Calculated properties

Task: estimate the DFT-r2SCAN result for magnesium carbonate in No. 62.
Answer: elastic shear modulus 59.9 GPa, Young's modulus 152 GPa, Poisson ratio (ν) 0.27, density 2.92 g/cm3, modulus of hydrostatic compression 110 GPa and universal anisotropy factor A_U 0.42
When MgCO3 (magnesite, R-3c) is measured, the shear modulus is 68 GPa (single crystal, 298 K, isotropic average), the Young's modulus is 169.7 GPa, the Poisson's ratio is 0.247, the density is 3 g/cm³ and the bulk modulus is 117 GPa (single crystal, high-pressure single-crystal XRD).

Task: estimate the DFT-r2SCAN result for CuZnMo2O8 in P1.
Answer: elastic shear modulus 25.1 GPa, Young's modulus 67.1 GPa, Poisson ratio (ν) 0.34, density 4.34 g/cm3, modulus of hydrostatic compression 62.0 GPa and universal anisotropy factor A_U 0.63

Task: estimate the DFT-r2SCAN result for Pd5Sn in C2/m.
Answer: elastic shear modulus 45.6 GPa, Young's modulus 126 GPa, Poisson ratio (ν) 0.38, density 11.5 g/cm3, modulus of hydrostatic compression 174 GPa and universal anisotropy factor A_U 1.5

Q: What does r2SCAN+rVV10 give for BaAs3 in No. 12?
A: The elastic shear modulus is 25.6 GPa, the Young's modulus is 64.0 GPa, the Poisson ratio (ν) is 0.25, the density is 5.48 g/cm3, the modulus of hydrostatic compression is 42.3 GPa and the universal anisotropy factor A_U is 0.23.

Task: estimate the r2SCAN+rVV10 result for C15H10KNO5 in No. 4.
Answer: elastic shear modulus 8.7 GPa, Young's modulus 23.3 GPa, Poisson ratio (ν) 0.33, density 1.74 g/cm3, modulus of hydrostatic compression 22.5 GPa and universal anisotropy factor A_U 1.6

Q: What does DFT-r2SCAN give for RhCo5Mo2 in No. 38?
A: The elastic shear modulus is 120 GPa, the Young's modulus is 308 GPa, the Poisson ratio (ν) is 0.28, the density is 10.2 g/cm3, the modulus of hydrostatic compression is 232 GPa and the universal anisotropy factor A_U is 0.15.

Task: estimate the DFT-r2SCAN result for ordered SrMg0.5Zn1.5In2 in No. 115.
Answer: elastic shear modulus 23.2 GPa, Young's modulus 59.8 GPa, Poisson ratio (ν) 0.29, density 5.76 g/cm3, modulus of hydrostatic compression 47.1 GPa and universal anisotropy factor A_U 0.71

Q: What does DFT-r2SCAN give for V3PdS6 in No. 2?
A: The elastic shear modulus is 34.3 GPa, the Young's modulus is 87.6 GPa, the Poisson ratio (ν) is 0.28, the density is 4.33 g/cm3, the modulus of hydrostatic compression is 62.1 GPa and the universal anisotropy factor A_U is 1.2.

Q: What does r2SCAN+U give for NiMg14CuO16 in No. 47?
A: The elastic shear modulus is 126 GPa, the Young's modulus is 302 GPa, the Poisson ratio (ν) is 0.20, the density is 4.01 g/cm3, the modulus of hydrostatic compression is 170 GPa and the universal anisotropy factor A_U is 0.16.

Q: What does DFT-r2SCAN give for V3W6Mo2 in C2/m?
A: The elastic shear modulus is 120 GPa, the Young's modulus is 314 GPa, the Poisson ratio (ν) is 0.31, the density is 14.4 g/cm3, the modulus of hydrostatic compression is 279 GPa and the universal anisotropy factor A_U is 0.18.

Task: estimate the DFT-r2SCAN result for CaPtGa5 in P4/mmm.
Answer: elastic shear modulus 39.6 GPa, Young's modulus 101 GPa, Poisson ratio (ν) 0.28, density 7.47 g/cm3, modulus of hydrostatic compression 76.1 GPa and universal anisotropy factor A_U 0.41

Task: estimate the DFT-r2SCAN result for PtFeNb6 in No. 200.
Answer: elastic shear modulus 93.2 GPa, Young's modulus 241 GPa, Poisson ratio (ν) 0.30, density 9.87 g/cm3, modulus of hydrostatic compression 196 GPa and universal anisotropy factor A_U 0.56